Computed values

r²SCAN predicts that CoMn2GeTe2 in P63/mmc has a volume of 21.1 Å³/atom.
r²SCAN predicts that the copper silver phosphide Cu3AgP8 in P1 has a bulk modulus of 72 GPa.
r2SCAN+rVV10 gives Ge2SbAs3 in Pmc2_1 a volume of 25.2 Å³/atom.
HSE06 predicts that Be3Si4CN6 in R3 has a calculated band gap of 4.37 eV.
r2SCAN+U predicts that Mg4MnO5 in R-3m has a formation energy of -2.82 eV/atom.
phonons at Γ and the response to a field (r2SCAN) predicts that the thallium copper sulfide TlCu3S2 in P2_1/c has a static permittivity, as AMSET was given it of 30.1 and a polar phonon's effective energy of 12 meV.
HSE06 gives half-Heusler CoHfSb (temperature: 300) a lattice thermal conductivity along c at 300 K by the Boltzmann equation in HSE06 of 23.39 W/(m K). Experiment gives it a thermal conductivity of 17 W/(m K) (300 K).
PBEsol predicts that La2Ge2Te in R-3m has a shear modulus of 26 GPa and a Young's modulus of 69 GPa.
r²SCAN gives the calcium gallium oxide Ca3GaO in Pm-3m a shear modulus of 43 GPa and a Young's modulus of 103 GPa.
r2SCAN+D3 predicts that BaNaAsSe3 in P-3 has a formation energy of -1.22 eV/atom.
phonons alone in r2SCAN, at 300 K predicts that Ti5B4C3 in R-3m has a mean free path of electrons at 300 K in r2SCAN of 24.7 nm.
the Bethe-Salpeter equation (on r2SCAN's bands) predicts that Rb7GaP8O24 in P1 (gap: G0W0) has a binding energy of the lowest singlet exciton by the Bethe-Salpeter equation of 1.633 eV, a total oscillator strength of the first bright exciton of 0.71 per nm³, a best-polarised oscillator strength of the first bright exciton of 2.1 per nm³ and a height of the lowest singlet exciton above the lowest triplet of 1895.7 meV.